Simulation summary

With SCAN, we obtain for sodium telluride in No. 139 a V/N of 32.1 Å^3/atom. In experiments on Na2Te (Fm-3m), the volume is 32.60 Å³/atom (diffraction).
Calculations on the GaAlNAs (11-20) surface in No. 160 (3.5 Å thick) with DFT (PBEsol) yield a computed minimum vertical band gap of 2.207 eV.
With r2SCAN meta-GGA, we obtain for SnPtS<sub>2</sub>Se<sub>2</sub> in No. 6 an orientationally averaged effective hole mass (harmonic average) of 0.549 m_0.
Calculations on CsRb<sub>3</sub>Cl<sub>4</sub> in No. 229 with r2SCAN meta-GGA yield a m<sub>e</sub>* of 0.37 m_0.